First-principles data

BeZnS2 [P3m1], +1% uniaxial strain along [0001]
functional: PBEsol on HSE06 bands+SOC
300 K electron mobility averaged over x, y and z: 76.60 cm²/Vs
μ<sub>n</sub> (∥ stress, 300 K): 70.78 cm²/Vs
average μ<sub>e</sub> perpendicular to the stress direction at T = 300 K: 79.51 cm²/Vs
orientation-averaged mobility of holes at 300 K: 51.56 cm²/Vs
hole mobility along the stress direction at 300 K: 34.15 cm²/Vs
μ<sub>p</sub> (⊥ stress, avg., 300 K): 60.26 cm²/Vs

CdZnS<sub>2</sub> [P-4m2], +1.2% biaxial strain parallel to (001)
functional: Stillinger-Weber (force field)
remark: without LO-TO splitting
ω<sub>max</sub>(Γ): 443 1/cm

SnPbTe2 [P4/mmm]
functional: PBEsol
volume: 32.1 Å3/atom

SiGe [P-6m2], under biaxial strain of +3.6% in the (0001) plane, other dimensions fixed
functional: PBE0
calculated energy band gap: 1.21 eV
observed: Si0.5Ge0.5 (alloy, amorphous): optical gap = 1.45 eV (film, hydrogenated a-Si,Ge:H, about 50 at.% Ge, glow discharge, Tauc plot)

BAlP2 [P3m1]
functional: PET-OMAD-S (machine-learned potential)
lowest zone-center optical phonon frequency (negative if imaginary): 62.86 1/cm

GaAlN2 [P3m1], +3% biaxial strain in the (0001) plane
functional: LDA
calculated energy band gap: 2.45 eV

α-tungsten carbide, +2.25% biaxial strain parallel to (10-10)
functional: r2SCAN
remark: without LO-TO splitting
ω<sub>max</sub>(Γ): 598 1/cm

InN (indium(III) nitride), under 3 GPa
functional: PET-OMAD-S (machine-learned potential)
remark: without LO-TO splitting
ω<sub>max</sub>(Γ): 573 1/cm
observed: InN (F-43m): highest zone-centre phonon = 457 cm⁻¹ (film, Raman scattering)

ScAlN<sub>2</sub> [P-4m2]
functional: WC
calculated energy band gap: 2.08 eV

MgCdSe<sub>2</sub> [R-3m]
functional: PET-OMAD-S (machine-learned potential)
volume: 21.4 Å3/atom

chalcopyrite AgAlS2 [I-42d]
functional: PBE
calculated E<sub>g</sub>^dir: 1.836 eV
observed: band gap = 3.13 eV (single crystal, room-temperature gap)

WGeSi [I4mm]
functional: LDA
remark: doubtful: it includes the strain energy of another functional's geometry
E<sub>form</sub>: -0.18 eV atom⁻¹

antifluorite sodium telluride
functional: HSE06@PBE
calculated energy band gap: 2.83 eV

rock-salt NaCl [Fm-3m], at 6 GPa
functional: GW (G0W0 from PBE)
calculated E<sub>g</sub>^dir: 8.756 eV
observed: NaCl (Fm-3m) at ambient pressure: band gap = 9.0 eV

B2 ZrRu [Pm-3m], -1.5% biaxial strain parallel to (001)
functional: PET-MAD-S 1.6 (machine-learned potential)
lowest zone-center optical phonon frequency (negative if imaginary): 176.9 1/cm

GaBNP [P3m1], under biaxial strain of +3.6% in the (0001) plane, other dimensions fixed
functional: TPSS
remark: doubtful: the gap is so narrow that the bands may be inverted
harmonic average of the effective mass of holes over crystal directions: 0.353 m_e

MgCu2-type BaRh<sub>2</sub>, constrained to the SrRh<sub>2</sub> lattice
functional: r2SCAN
mean distance to the closest neighbouring atom: 2.875 Å
⟨d⟩ from the Ba site to its 16 NNs: 3.224 Å

Be<sub>2</sub>Ge [Fm-3m]
functional: r2SCAN
calculated energy band gap: 0.00 eV

BN (boron nitride) [F-43m], -2% biaxial strain parallel to (110)
functional: GW (G0W0 from PBE)
calculated energy band gap: 5.83 eV
observed: unstrained BN (cubic, F-43m): band gap = 6.0 eV

Ir<sub>3</sub>Pt [P-6m2]
functional: PBEsol
density: 22.30 g/cc
mean distance to the closest neighbouring atom: 2.696 Å
cell parameter a: 2.729 Å
c: 8.914 Å
⟨d⟩ from the Ir site to its 12 NNs: 2.722 Å

YScIn2N4 [I-4m2]
functional: PBEsol
elastic stiffness coefficient c<sub>33</sub>: 314.5 GPa
elastic stiffness coefficient c<sub>44</sub>: 117.2 GPa
Poisson's ratio from the Hill-averaged bulk and shear moduli: 0.262
polycrystalline longitudinal elastic wave velocity v<sub>l</sub>: 6.788 km/s
speed of sound (shear waves, polycrystal): 3.857 km/s
θ<sub>D</sub> from elastic constants: 546.7 K

RbO [P6<sub>3</sub>/mmc]
functional: revPBE+D3
remark: doubtful: it relaxed to a cell whose proportions differ from the given one's by over 8%
volume: 21.6 Å3/atom

NaYS<sub>2</sub> (sodium yttrium sulfide) [R-3m]
functional: PET-OMAD-S (machine-learned potential)
remark: without LO-TO splitting
ω<sub>max</sub>(Γ): 273 1/cm
observed: highest zone-centre phonon = 279 cm⁻¹ (powder, Raman)

rock salt calcium selenide
functional: r2SCAN
volume: 26.2 Å3/atom

L12 LaPd3 [Pm-3m], -3.6% biaxial strain in the (001) plane
functional: PBE
calculated energy band gap: 0.00 eV
observed: unstrained LaPd3 (Pm-3m): band gap = 0 eV (a metal, no gap)

Al3PAsSb [Imm2]
functional: PET-OMAD-S (machine-learned potential)
lowest zone-center optical phonon frequency (negative if imaginary): 70.06 1/cm

Hf<sub>3</sub>VN<sub>4</sub> [Pm-3m]
functional: PBEsol
remark: not the ground state
average DOS within approximately ±0.2 eV of the Fermi level: 0.452 states/eV per atom
spin polarisation in the vicinity of the Fermi level: 26.26 %
VRH shear modulus G: 173.5 GPa
Young's modulus (Voigt–Reuss–Hill average): 429.4 GPa
elastic stiffness coefficient c<sub>11</sub>: 624.0 GPa
elastic stiffness coefficient c<sub>12</sub>: 96.94 GPa

CsCl-type MgY, uniaxially strained by +1.6% along [110]
functional: PBEsol
remark: without LO-TO splitting
ω<sub>max</sub>(Γ): 231 1/cm

HfV<sub>2</sub>B<sub>6</sub> [R-3m]
functional: TPSS
calculated energy band gap: 0.00 eV

stishovite (SiO2) [P42/mnm], at 2 GPa
functional: LDA
harmonic average of the effective mass of holes over crystal directions: 1.196 m_e

Nb<sub>2</sub>Fe<sub>2</sub>SbAs [P-4m2]
functional: PET-OMAD-S (machine-learned potential)
VRH shear modulus G: 79.34 GPa
Young's modulus (Voigt–Reuss–Hill average): 206.1 GPa
highest phonon frequency at q = 0 for the cell used in the calculation: 326.6 1/cm
NbFeSb–NbFeAs mixing energy (F-43m endmembers as reference): 25.84 meV per atom
Poisson's ratio from the Hill-averaged bulk and shear moduli: 0.299
polycrystalline longitudinal elastic wave velocity v<sub>l</sub>: 5.697 km/s

ScInN2 [R3m], -1.6% biaxial strain in the (0001) plane
functional: PBEsol on HSE06 bands+SOC
300 K electron mobility averaged over x, y and z: 644.1 cm²/Vs
mean mobility of electrons parallel to the strained plane at T = 300 K: 671.0 cm²/Vs
out-of-plane component of the electron mobility μ<sub>n</sub> under in-plane strain (300 K): 590.2 cm²/Vs
orientation-averaged mobility of holes at 300 K: 24.86 cm²/Vs
average μ<sub>h</sub> in the strain plane at 300 K: 35.01 cm²/Vs
hole mobility perpendicular to the strained plane at 300 K: 4.562 cm²/Vs